Simulation summary

Within r2SCAN+U, double perovskite Ba2CoMoO6 is found to have a m*_DOS (electrons) of 6.3 m₀, an effective conduction band density of states (300 K) of 4e+20 cm^-3, a gap to the next-higher conduction band in the same spin channel of 0.18 eV, a valence-band hole effective mass of 5.2 m₀, an effective hole mass for density of states calculations of 9.0 m₀ and an effective density of states at the valence band edge at 300 K of 6.8e+20 cm^-3.
monoclinic V2Cr2Al (C2/m) was studied in r2SCAN, where its calculated Eg equals 0.00 eV.
Within r2SCAN, orthorhombic CrPd5Pt2 (Pbam) is found to have a density of states at the Fermi energy including spin-orbit interaction of 1.27 per eV per atom.
Hf4Se5S (C2/m) was studied in r2SCAN, where its average Bader volume per Hf atom equals 13.5 Å³, its average Bader volume per Se atom equals 29.3 Å³ and its average Bader volume per S atom equals 20.9 Å³.
Within r2SCAN, Mg2NbRh4In (P4/mmm) is found to have a CIELAB lightness of 79, an a* value of 0.00, a color parameter b* of 1 and a metric chroma C*ab of 1.
monoclinic Ni3Sb2Te2 (C2/m) was studied in r2SCAN, where its cell volume per atom equals 19.7 Å^3/atom.
SrVF5 (P21/c) was studied in r2SCAN+U, where its cell volume per atom equals 13.4 Å^3/atom. In the lab, it shows a volume of 13.46 Å³/atom (diffraction).
Within r2SCAN shifted to the HSE06 gap, hexagonal Na2LiAs (P63/mmc) is found to have a long-wavelength refractive index of 2.60, a high-frequency dielectric constant ε∞ of 6.74, an index of refraction at 589 nm of 3.04, a long-wavelength Δn of 0.071, a birefringence at 589 nm of 0.426 and a direct optical absorption onset E_onset at 1 μm⁻¹ of 1.22 eV.